Simulation summary

[PBE] SnAs2S2Te2 [I-4m2]: volume = 25.7 Å³ per atom
[SevenNet-l3i5 (machine-learned potential)] AlNaGe [P4/nmm]: volume = 21.6 Å³ per atom; vs experimental value: volume 21.46 Å³/atom (diffraction)
[PBEsol] PbCs2Se3 [C2/m]: volume = 40.2 Å³ per atom
[PBEsol] anatase-type ZrO2: volume = 14.2 Å³ per atom; vs experimental value: ZrO2 (P21/c): volume 11.70 Å³/atom (diffraction)
[CHGNet 0.3.0 (machine-learned potential)] Pd2TeSe [P-6m2], under an applied pressure of 3 GPa: volume = 23.1 Å³ per atom
[PBE] Ga3Pt5 [Cmmm]: volume = 15.3 Å³ per atom; vs experimental value: volume 14.74 Å³/atom (diffraction)
[r²SCAN+rVV10] ZrSiC2 [P6_3mc]: volume = 13.3 Å³ per atom
[PBEsol] Ga4P3As [Pm]: volume = 20.7 Å³ per atom
[PBEsol] TiInF4 [P-43m]: volume = 22.0 Å³ per atom
[LDA] AlRh2Ti [P4/mmm]: volume = 13.6 Å³ per atom
[PBEsol] GaB2N2Sb [P3m1]: volume = 11.7 Å³ per atom
[PBEsol] NbTaO5 [C2/m]: volume = 13.8 Å³ per atom
[PBE] Ca2Mn2Ga [C2/c]: volume = 22.8 Å³ per atom
[PET-OMAD-S (machine-learned potential)] rhombohedral Bi [R-3m]: volume = 34.4 Å³ per atom; vs experimental value: volume 35.39 Å³/atom (diffraction)
[PET-OMAD-S (machine-learned potential)] Cd6Se5Te [R3], +1% strain applied along the [0001] axis: volume = 29.2 Å³ per atom
[MACE-MPA-0 (machine-learned potential)] Ti2HfSi3C6 [P31m]: volume = 12.1 Å³ per atom
[PET-OMAD-S (machine-learned potential)] TiCuKN2 [P-4m2], +0.5% (001) biaxial strain: volume = 15.6 Å³ per atom
[PBEsol] WN [P63/mmc]: volume = 10.0 Å³ per atom; vs experimental value: WN (P-6m2): volume 10.23 Å³/atom (diffraction)
[WC] antifluorite SnMg2 [Fm-3m], under an applied pressure of 8 GPa: volume = 22.6 Å³ per atom; vs experimental value: SnMg2 (Fm-3m) at ambient pressure: volume 25.73 Å³/atom (diffraction)
[r2SCAN] GeSi3C6 [Cm], -1.2% (010) biaxial strain: volume = 9.6 Å³ per atom
[PET-MAD-S 1.6+D3(BJ) (machine-learned potential)] Ga2SeS [P-6m2]: volume = 22.9 Å³ per atom
[PET-OMat-S (machine-learned potential)] Mo2TaSi6 [C222]: volume = 13.9 Å³ per atom
[PBEsol] MnBaO3 [P6_3mc], +1.5% (0001) biaxial strain: volume = 13.8 Å³ per atom; vs experimental value: unstrained MnBaO3 (P63/mmc): volume 13.03 Å³/atom (diffraction)
[GFN1-xTB (tight binding)] W4SeS7 [Cm], -2.4% (100) biaxial strain: volume = 16.6 Å³ per atom